At the PET-OMat-S (machine-learned potential) level, ordered Mg₂Zn₀.₅Hg₀.₅As₂ (space group P3m1) ((1+1) SL) shows a formation energy of -0.4 eV/atom. As measured, V2AlC (P63/mmc) has a formation enthalpy of -188.3 kJ/mol (298 K, from measured equilibrium temperature). According to PET-MAD-S 1.6 (machine-learned potential), vanadium aluminium carbide MAX phase (space group P6₃/mmc) has a formation energy of -0.6 eV/atom. According to GAM, Ta₂S (space group P4/nmm) (remark: doubtful: it includes the strain energy of another functional's geometry) has a formation energy of -0.3 eV/atom. At the r2SCAN-L level, YNi2Si2 (space group P4/nmm) (remark: doubtful: it includes the strain energy of another functional's geometry) shows a formation energy of -0.8 eV/atom. At the PBEsol level, GaHg₂CuSe₂S₂ (space group Fmm2) ((1+1) SL) shows a formation energy of -0.4 eV/atom. At the HSE06 level, GaAlCo₂Ir₂FeHf (space group Pm) ((2+2) SL) shows a formation energy of -0.8 eV/atom. According to RPA@r2SCAN, RhTi₂ (space group I4/mmm) has a formation energy of -0.6 eV/atom. According to PBEsol, V₄TaZr (space group Pmma) ((2+2) SL) has a formation energy of 0.0 eV/atom. At the MS2 level, aluminum orthoniobate (space group Fd3̄m) (remark: doubtful: it includes the strain energy of another functional's geometry) shows a formation energy of -2.7 eV/atom. At the optB88-vdW level, SnAg₂AsSe₂S₂ (space group P1) ((1+1) SL) (remark: doubtful: it includes the strain energy of another functional's geometry) shows a formation energy of -0.2 eV/atom. At the PBEsol level, La2TeSO2 (space group C2/m) (4 + 4 superlattice) shows a formation energy of -2.6 eV/atom. According to revTPSS, Al₂InNAsP (space group Pm) ((1+1) SL) has a formation energy of -0.3 eV/atom. According to MS-B86bl, Zr₃Hf₃CN (space group P312) ((2+2) SL) (remark: doubtful: it includes the strain energy of another functional's geometry) has a formation energy of -0.7 eV/atom. According to r2SCAN+SOC, Cu₂V₅Ta₅ (space group Pmma) ((2+2) SL) (remark: doubtful: it includes the strain energy of another functional's geometry) has a formation energy of 0.1 eV/atom. According to SevenNet-l3i5+D3(BJ) (machine-learned potential), ordered Ca₃Sn₀.₅Ge₀.₅O (space group Pmma) ((2+2) SL) has a formation energy of -1.7 eV/atom. At the PBEsol level, SnTi₃ (space group Cmcm) shows a formation energy of -0.4 eV/atom. At the r2SCAN level, GaHg₂CuSe₄ (space group I4̄2m) shows a formation energy of -0.4 eV/atom. At the LAK level, ordered GeSe₀.₂₅S₀.₂₅Te₀.₅ (space group Pm) ((1+1) SL) (remark: doubtful: it includes the strain energy of another functional's geometry) shows a formation energy of 0.0 eV/atom. At the LDA level, Hg4SrAs2 (space group R-3m) (remark: doubtful: it includes the strain energy of another functional's geometry) shows a formation energy of -0.2 eV/atom. According to SCAN, MgSnPAs (space group Cc) (remark: doubtful: it includes the strain energy of another functional's geometry) has a formation energy of -0.4 eV/atom. At the RPA@r2SCAN level, PtYSiGe (space group Amm2) ((1+1) SL) shows a formation energy of -0.9 eV/atom. At the RPA@PBEsol level, Ru₂VSi (space group Fm3̄m) (remark: not the ground state; doubtful: it includes the strain energy of another functional's geometry) shows a formation energy of -0.6 eV/atom. According to HSE06, TaOF₂ (space group P4/mmm) (remark: doubtful: it includes the strain energy of another functional's geometry) has a formation energy of -2.8 eV/atom. At the MACE-MPA-0 (machine-learned potential) level, MoPt2Pd2 (space group C2/m) shows a formation energy of -0.2 eV/atom.